formula  space group  functional  result  experiment
Ge4Nb2TiZr3  Amm2, No. 38  BEEF-vdW  density of states within about 0.2 eV of the Fermi level 0.486 states/eV per atom  -
SnV7  I4/mmm, No. 139  rev-vdW-DF2  density of states within about 0.2 eV of the Fermi level 1.308 states/eV per atom  -
ErP  P6_3/mmc, No. 194  PBEsol+SOC  density of states within about 0.2 eV of the Fermi level 3.421 states/eV per atom; largest spin moment on one atom 2.520 μB; largest orbital moment on one atom, in size 3.318 μB  ErP (Fm-3m): ordered moment = 5.7 μB (powder, for Er, neutron diffraction)
Ag2Au  Immm, No. 71  r2SCAN  density of states within about 0.2 eV of the Fermi level 0.251 states/eV per atom; mean Fermi velocity 12.39 10⁵ m/s; shear modulus (Hill average) 29.76 GPa; Young's modulus (Hill average) 82.47 GPa; Poisson's ratio (Hill average) 0.386; longitudinal speed of sound in a polycrystal 3.483 km/s  -